GFN1-xTB (tight binding) gives GeSi₇C₈ in F4̄3m, #216 an orientationally averaged effective hole mass (harmonic average) of 0.723 m0, a Hill shear modulus of 133.7 GPa, a VRH Young's modulus of 327.9 GPa, an elastic stiffness c11 of 322.6 GPa and an elastic stiffness c12 of 138.4 GPa.
DFT (r2SCAN) gives In₅As₂Sb₃ in Imm2, #44 (biaxially strained by -1.5% in the (001) plane) a largest In–ligand distance in the first coordination shell of 2.827 Å and an out-of-plane strain ε⊥ for the (001) orientation of 1.593 %.
hybrid DFT (HSE06) gives Lu2Pb2O7 in Fd-3m (on the lattice of Lu2Sn2O7) a calculated minimum direct band gap of 2.626 eV.
Experiment gives Sr2Sb2O2S3 (P21/c) a band gap of 2.44 eV (powder, diffuse reflectance). evGW0@r2SCAN predicts that Sr₂Sb₂O₂S₃ in C2/m, #12 has a calculated minimum direct band gap of 2.106 eV.
DFT (r2SCAN) gives Mg₂GaSn in I4/mmm, #139 (in the Mg₂AlSn lattice) a ρab (phonon-limited, 300 K) of 7.962 μΩ-cm, a c-axis electron-phonon resistivity at 300 K of 12.63 μΩ-cm, an electron-phonon coupling strength λ of 0.722 and an electronic mean free path ℓ at 300 K of 9.215 nm.
DFT (r2SCAN) gives Mg₂Zn₂SeS₃ in C2, #5 a calculated minimum direct band gap of 3.123 eV.
SevenNet-l3i5 (machine-learned potential) gives Ti3Mo2Si2C7 in R3m a V/N of 12 Å^3/atom.
CAM-B3LYP predicts that AsPTe₃ in Cm, #8 has a calculated bandgap of 2.9 eV.
hybrid DFT (HSE06) predicts that V₃W₅ in Im3̄m, #229 (biaxially strained by -0.75% in the (110) plane) has a N(E) within ~0.2 eV of EF of 0.498 states/eV per atom, a ΔE vs. the undeformed cell of 0.960 meV atom⁻¹ and a mean in-plane stress σ∥ (positive = tensile) of -1.783 GPa.
BEEF-vdW gives CaSnS₂ in P4/mmm, #123 (biaxially strained by -1.5% in the (001) plane) a ΔE vs. the undeformed cell of 4.962 meV atom⁻¹ and a mean in-plane stress σ∥ (positive = tensile) of -2.138 GPa.
PET-OMat-S (machine-learned potential) gives W₃Te₄ in P6₃/m, #176 (ε_[11̄00] = -1.5%, uniaxial) a ΔE vs. the undeformed cell of 1.811 meV atom⁻¹ and a uniaxial stress σ (positive in tension) of -1.566 GPa.
hybrid DFT (HSE06) gives Sn₂SiGe₃ in P3m1, #156 a lowest zone-center optical phonon frequency (negative if imaginary) of 45.63 cm^-1.
DFT-LDA predicts that PoGa₂Se₄ in I4/m, #87 has an orientationally averaged effective hole mass (harmonic average) of 0.634 m0, a Hill shear modulus of 21.92 GPa, a VRH Young's modulus of 51.57 GPa, an elastic stiffness c11 of 55.74 GPa and an elastic stiffness c12 of -1.58 GPa.
hybrid DFT (HSE06) predicts that V₆RuPd in Pm3̄, #200 has a calculated bandgap of 0.0 eV.
HISS gives NiAs-type titanium monoselenide in P6₃/mmc, #194 (biaxially strained by +1% in the (112̄0) plane) (remark: doubtful: the reference from which the result counts may be unsound) a ΔE vs. the undeformed cell of 0.429 meV atom⁻¹.
DFT (PBEsol) predicts that La₂PdTe in R3̄m, #166 has a ΔHf of -1.1 eV atom⁻¹.